Computed values

- TiWC in P3m1: PET-OMat-S (machine-learned potential) V/N 12.7 Å3/atom
- hexagonal ZnTe in P6$_3$mc, hexagonal, (0001) plane strained biaxially by -1.5%: PBE+D3(BJ) V/N 27.6 Å3/atom [expt.: unstrained ZnTe (P63mc): volume = 27.59 Å³/atom (diffraction)]
- PbSnSeTe in P4/mmm, +3.6% biaxial strain in the (001) plane: RPBE V/N 35.2 Å3/atom
- HfSi4C3Ge2 in I-4m2: GGA-PBE V/N 15.3 Å3/atom